Ca4NSbBr2 in I-4m2, No. 119, pressure: 2 GPa
functional: optB86b-vdW
remark: doubtful
hole mass (harmonic mean over directions): 0.867 m_e

Pt7NiGe2Si6 in Pm, No. 6
functional: SevenNet-0 (machine-learned potential)
volume: 15.4 Å³ per atom

Ba8As4OH2 in I4/mmm, +1% uniaxial strain along [001]
functional: HSE06+D3(BJ)
computed smallest direct gap: 1.213 eV

ordered MoSe1.5Te0.5 in Pmm2, No. 25, biaxially strained by -1.5% in the (010) plane
functional: MACE-MPA-0+D3(BJ) (machine-learned potential)
energy relative to the unstrained cell: 5.440 meV/atom
mean in-plane stress, positive in tension: -2.735 GPa

HfTaC2 in R-3m, No. 166
functional: DFT-PBEsol
remark: doubtful
lattice constant c: 15.69 Å

wurtzite SiC, biaxially strained by +2.4% in the (10-10) plane
functional: PET-MAD-S 1.6 (machine-learned potential)
energy relative to the unstrained cell: 18.12 meV/atom
mean in-plane stress, positive in tension: 11.38 GPa

Nb2CSi in Pmmn, No. 59, pressure: 12 GPa
functional: DFT-r2SCAN
volume: 13.5 Å³ per atom

Ti2CN in Pmm2, +0.8% uniaxial strain along [010]
functional: DFT-r2SCAN
volume: 10.3 Å³ per atom

B8N7P in Pm, No. 6
functional: DFT-PBEsol
formation energy: -0.99 eV per atom

ordered SrZr0.5Hf0.5O3 in I4/m, No. 87
functional: SevenNet-l3i5 (machine-learned potential)
lowest optical phonon at the zone centre (negative if imaginary): -89.35 cm⁻¹

HfO2 in P42/nmc, No. 137, -3% (001) biaxial strain, out-of-plane dimension fixed
functional: DFT-PBE
energy relative to the unstrained cell: 41.23 meV/atom
mean in-plane stress, positive in tension: -20.44 GPa

ScTaO4 in P-4m2, No. 115
functional: PET-OMat-S (machine-learned potential)
volume: 10.8 Å³ per atom

Al3In2N3Sb2 in Cm
functional: PET-OMAD-S (machine-learned potential)
lowest optical phonon at the zone centre (negative if imaginary): 58.09 cm⁻¹

Cd3Zn2S5 in I4/mmm, on the lattice of Mg3Zn2S5
functional: DFT-PBEsol
mean distance to the nearest neighbour: 2.520 Å
mean distance from the Cd site to its 6 nearest neighbours: 2.575 Å

Rb2LiVS4 in Fddd, No. 70
functional: DFT-PBEsol
computed smallest direct gap: 1.534 eV

Mg2SnGeN4 in Pc, +1.5% biaxial strain in the (100) plane, other dimensions held
functional: DFT-PBE
hole mass (harmonic mean over directions): 0.493 m_e
energy relative to the unstrained cell: 5.597 meV/atom
mean in-plane stress, positive in tension: 4.561 GPa

ordered Ge0.5Si0.5O2 in P-421m, No. 113
functional: DFT-r2SCAN
volume: 8.6 Å³ per atom

NaCl-type LaAs, biaxially strained by -3% in the (001) plane
functional: DFT-r2SCAN
volume: 28.3 Å³ per atom
lab value: unstrained LaAs (Fm-3m): volume = 28.72 Å³/atom (diffraction)

PbZn2SSe2 in P-3m1, No. 164
functional: r²SCAN+rVV10
density of states within about 0.2 eV of the Fermi level: 0.040 states/eV per atom

ScZnAlO4 in R3m, No. 160, biaxially strained by -2% in the (0001) plane
functional: vdW-DF-cx
mean electron effective mass: 0.42 electron masses

C40 TaSi2
functional: PET-OMAD-S (machine-learned potential)
volume: 14.3 Å³ per atom
lab value: volume = 14.47 Å³/atom (diffraction)

CuF2 in P42/mnm, No. 136, biaxially strained by -2.4% in the (001) plane
functional: DFT-PBEsol
lattice constant a: 4.549 Å
lattice constant c: 3.183 Å
density: 5.121 g/cm³
mean distance to the nearest neighbour: 1.948 Å
shortest distance from F to its first shell of neighbours: 1.948 Å
longest distance from F to its first shell of neighbours: 2.035 Å
lab value: unstrained CuF2 (P21/c): density = 4.85 g/cm³

SrPdCdCu in F-43m, No. 216
functional: SevenNet-0 (machine-learned potential)
remark: without LO-TO splitting
highest zone-center phonon frequency: 134 cm⁻¹

HfZrN2 in P4/mmm, +2% uniaxial strain along [100]
functional: DFT-r2SCAN
lowest optical phonon at the zone centre (negative if imaginary): 172.9 cm⁻¹

Nb2FePt3 in R-3m, No. 166, in the Hf2FePt3 lattice
functional: DFT-PBEsol
net magnetic moment: 0.50 μB per atom

ordered ZnS0.8Se0.2 in I-4m2, No. 119
functional: DFT-PBEsol
volume: 19.8 Å³ per atom

LiHfZr2 in Pmm2, No. 25, pressure: 4.5 GPa
functional: DFT-PBEsol
density of states within about 0.2 eV of the Fermi level: 1.141 states/eV per atom

Hf3ZrO8 in P1, +1.5% biaxial strain in the (001) plane
functional: DFT-PBEsol
lattice constant a: 5.087 Å
lattice constant b: 5.110 Å
lattice constant c: 5.164 Å
density: 9.336 g/cm³
mean distance to the nearest neighbour: 2.072 Å
shortest distance from Hf to its first shell of neighbours: 2.039 Å

ordered Hf0.5Ti0.5WN2O2 in Cm, No. 8
functional: PET-OMat-S (machine-learned potential)
lowest optical phonon at the zone centre (negative if imaginary): -33.53 cm⁻¹

TiNbCo6 in P4/mmm, No. 123, biaxially strained by -1.5% in the (001) plane
functional: DFT-r2SCAN
volume: 11.2 Å³ per atom

AgCu7O4 in C2/m, No. 12, biaxially strained by +4.5% in the (001) plane
functional: PET-OMat-S (machine-learned potential)
volume: 13.9 Å³ per atom

Ga2B2N3As in Pmm2, No. 25, pressure: 1 GPa
functional: DFT (LDA)
volume: 13.2 Å³ per atom